Calculated properties

When Li3BP2O8 (P-1) is calculated with r2SCAN, the average volume per atom is 10.0 Å³/atom. Experimentally, it has a volume of 9.97 Å³/atom (293 K, diffraction).

When Sc2SbTe5 (P1) is calculated with r2SCAN+rVV10, the magnetization M is 0.00 μ_B/atom.